Simulation summary

Hf1 Pd2 S6 in R$\bar{3}$m, #166 by the RPA on the rivals' mixture (on r2SCAN's orbitals) => energy above the rivals' mixture by the RPA 104 meV per atom
In2 Ni3 Sn1 in P6/mmm, #191 by DFT (r2SCAN) => bulk modulus 122 GPa
Sb4 Ta1 V1 in Cm, #8 by DFT (r2SCAN) (remark: with spin-orbit coupling) => energy above competing phases 51 meV/atom
NbW3 in R-3m, (11-20) surface by DFT (r2SCAN) => work function 4.69 eV
Al1 Pt1 Si1 (110) in F$\bar{4}$3m, #216 by DFT (r2SCAN) => work function 4.80 eV
alpha-NaAlO$_2$, temperature: 300, grain: 20 by DFT (r2SCAN) => lattice thermal conductivity along c at 300 K by the Boltzmann equation in r2SCAN 13.28 W/(m K)
half-Heusler ZrCoBi by Boltzmann equation in r2SCAN => share of the lattice thermal conductivity that is tunnelling between modes at 300 K by the Boltzmann equation in r2SCAN 0.48 %, ratio of the best direction's lattice thermal conductivity to the worst's at 300 K by the Boltzmann equation in r2SCAN 1.00, lattice thermal conductivity in its worst direction at 300 K by the Boltzmann equation in r2SCAN 17.20 W/(m K), mean width of the phonons, as a share of their frequency, at 300 K by the Boltzmann equation in r2SCAN 0.50 %, mean lattice thermal conductivity at 300 K by the Boltzmann equation in r2SCAN 17.20 W/(m K); vs lab value: thermal conductivity = 9 W/(m K) (polycrystal, 295 K, less the electrons' part)
B6 O11 Sr2 in P$\bar{1}$, #2 by r2SCAN+rVV10 => net magnetic moment 0.00 μB/atom
Be2 Ca1 Ge2 (100) in P4/nmm, #129 by DFT (r2SCAN) => work function 3.95 eV
As2 Ca1 Ga2 Si2 in R$\bar{3}$m, #166, wavelength: 850, thickness: 1000, diameter: 20, bias: 1, gap: HSE06, bands: hse06 by HSE06, with r2SCAN's spin-orbit correction => theoretical band gap in the photodiode 0.72 eV
Ag1 Au1 Cu1 Te6 Y3 in P3, #143 by DFT (r2SCAN) => formation energy -1.04 eV/atom
Ba3 Gd2 O12 W2 in Pn$\bar{3}$m, #224 by hybrid DFT (HSE06) (remark: the magnetic order is undecided) => largest atomic moment 6.86 μB, magnetisation 0.55 T, lead of parallel spins over the best other order 0.0 meV per magnetic atom
Ga3 In1 Mg4 Sb4 Se4 in Pm, #6 by hybrid DFT (HSE06) => theoretical band gap 1.43 eV
Be2 Ge3 O8 in C2/m, #12 by DFT (r2SCAN) => volume 8.8 Å³/atom
Al2 Be12 Mg3 N12 in P$\bar{3}$1m, #162 by r2SCAN with the gap of HSE06, with independent particles => highest principal long-wave refractive index 2.11, energy of the single oscillator that stands for its dispersion 10.6 eV
In1 K1 Se2 in Pbca, #61 by DFT (r2SCAN) => formation energy -1.08 eV/atom